Simulation summary

Q: What does MACE-MPA-0 (machine-learned potential) give for ScLuO$_{3}$ (R3c, No. 161)?
A: The cell volume per atom is 13 Å³ per atom.

Q: What does PBE give for In$_{6}$GaAs$_{7}$ (R3m, No. 160) (+1% biaxial strain in the (0001) plane)?
A: The cell volume per atom is 29 Å³ per atom.

Task: estimate the PBE result for Mg10TlAl (C2).
Answer: cell volume per atom 22 Å³ per atom

Q: What does PBEsol give for VMn$_{2}$Sn (Fm-3m, No. 225) (remark: doubtful)?
A: The cell volume per atom is 13 Å³ per atom.

Q: What does CHGNet 0.3.0 (machine-learned potential) give for Pb$_{2}$HfTiO$_{6}$ (I4mm, No. 107) (at 5 GPa)?
A: The cell volume per atom is 13 Å³ per atom.

Q: What does MACE-MPA-0+D3(BJ) (machine-learned potential) give for Cd$_{8}$Se$_{3}$Te$_{5}$ (Pm, No. 6) (-2.4% uniaxial strain along [010])?
A: The cell volume per atom is 32 Å³ per atom.

Task: estimate the MACE-MPA-0 (machine-learned potential) result for InGaNAs (R3m, No. 160) (-2% biaxial strain in the (0001) plane).
Answer: cell volume per atom 19 Å³ per atom

Measurements on Rh (Fm-3m) find a volume of 13.75 Å³/atom (diffraction).
Q: What does r2SCAN give for Rh (Fm-3m)?
A: The cell volume per atom is 14 Å³ per atom.

Q: What does PBE+D3(BJ) give for Al2SeS (P3m1)?
A: The cell volume per atom is 23 Å³ per atom.

When unstrained ZnWO4 (P2/c) is measured, the volume is 11.07 Å³/atom (293 K, diffraction).
Q: What does PBE give for ZnWO$_{4}$ (zinc tungsten oxide) (P2/c, No. 13) (-1% biaxial strain in the (100) plane)?
A: The cell volume per atom is 11 Å³ per atom.

Experimentally, FeAsO4 (P21/c) has a volume of 12.36 Å³/atom (diffraction).
Task: estimate the PET-OMat-S (machine-learned potential) result for FeAsO$_{4}$ (iron(III) arsenate) (Cmcm, No. 63).
Answer: cell volume per atom 12 Å³ per atom

Q: What does PBEsol give for HgZn$_{3}$S$_{4}$ (Pm, No. 6) (+3% biaxial strain in the (010) plane)?
A: The cell volume per atom is 21 Å³ per atom.